{"formula": "orthorhombic Ti₂GaKO₆", "sg": "Amm2", "case": "spin-paired calculation", "xc": "r²SCAN", "density [g/cm³]": 3.76, "cohesive energy [eV/atom]": 5.84}
{"formula": "orthorhombic AuPdCs₃", "sg": "Pnma", "xc": "GGA-PBE", "volume [Å³ per atom]": 48.9}
{"formula": "hexagonal BiNa₃", "sg": "P6₃/mmc", "xc": "r²SCAN", "net magnetic moment [μB per atom]": 0.00}
{"formula": "tetragonal Ta₂Si", "sg": "I4/mcm", "xc": "r²SCAN", "volume [Å³ per atom]": 16.0}
{"formula": "CsBi2F7", "sg": "P-3m1", "xc": "r²SCAN", "calculated band gap [eV]": 5.35}
{"formula": "LaNiH4", "sg": "Cmcm", "xc": "r²SCAN", "net magnetic moment [μB per atom]": 0.00}
{"formula": "trigonal Be₂As₂O₇", "sg": "P3̄1m", "xc": "r²SCAN+rVV10", "bulk modulus [GPa]": 127}
{"formula": "triclinic Ag₂Li₂O₃", "sg": "P1̄", "xc": "r²SCAN", "density [g/cm³]": 5.29, "energy above competing phases [meV/atom]": 98, "cohesive energy [eV/atom]": 3.40, "states at Fermi level [per eV per atom]": 0.18}
{"formula": "rhombohedral ZrOSe", "sg": "R3̄m", "xc": "r²SCAN+rVV10", "net magnetic moment [μB per atom]": 0.00}
{"formula": "CoF4", "sg": "P-1", "xc": "r²SCAN+U", "volume [Å³ per atom]": 11.8}
{"formula": "monoclinic MnLi₃Br₂Cl₃", "sg": "Pm", "xc": "r²SCAN+U", "volume [Å³ per atom]": 23.3}
{"formula": "cubic CrMn₃O₆", "sg": "Ia3̄", "xc": "HSE06", "volume [Å³ per atom]": 10.3}
{"formula": "monoclinic CrCsF₄", "sg": "C2/c", "xc": "r²SCAN+U+rVV10", "density [g/cm³]": 3.78, "energy above competing phases [meV/atom]": 45}
{"formula": "monoclinic TiOF", "sg": "P2₁/c", "xc": "a test of r²SCAN+U's magnetic order (no splitting calculated)", "mean altermagnetic splitting in HSE06 [eV]": 0.000}
{"formula": "tetragonal Sr₅Si₃", "sg": "I4/mcm", "xc": "GGA-PBE", "calculated band gap [eV]": 0.00}
{"formula": "6R-PbI₂", "xc": "r²SCAN+rVV10", "volume [Å³ per atom]": 42.6, "measured": "volume 41.84 Å³/atom (diffraction)"}
{"formula": "orthorhombic WCaO₄", "sg": "Cmcm", "xc": "r²SCAN", "shear modulus [GPa]": 24, "Young's modulus [GPa]": 60, "measured": "WCaO4 (I41/a): Young's modulus 96 GPa; WCaO4 (scheelite, I41/a): shear modulus 37.4 GPa (single crystal, 298 K, isotropic average)"}
{"formula": "monoclinic Al₂CaO₄", "sg": "P2₁/m", "xc": "the learned potential PET-MAD, at its own relaxed structure and not DFT's", "volume, as a learned potential alone relaxes it [Å³ per atom]": 10.78, "formation energy, as a learned potential alone relaxes it [eV per atom]": -3.310, "energy above rivals, as a learned potential alone relaxes it [meV per atom]": 12}
{"formula": "cubic BeCsPO₄", "sg": "F4̄3m", "xc": "HSE06", "formation energy [eV per atom]": -2.51}
{"formula": "tetragonal InPd₂Zr₂", "sg": "P4₂/mnm", "xc": "GGA-PBE", "formation energy [eV per atom]": -0.67}
{"formula": "tetragonal GaTcSi", "sg": "P4/nmm", "xc": "r²SCAN", "volume [Å³ per atom]": 13.5}
{"formula": "cubic GaBeNiMn", "sg": "F4̄3m", "xc": "r²SCAN", "largest atomic moment [μB]": 3.57, "magnetisation [T]": 1.01, "size of the spin polarisation at Fermi level [%]": 24, "lead of parallel spins over the best other order [meV per magnetic atom]": 97}
{"formula": "NaOH·3H2O", "sg": "Pc", "xc": "r²SCAN", "net magnetic moment [μB per atom]": 0.00}
{"formula": "monoclinic LiHoC₂N₄", "sg": "C2/c", "xc": "r²SCAN+rVV10", "density [g/cm³]": 4.36}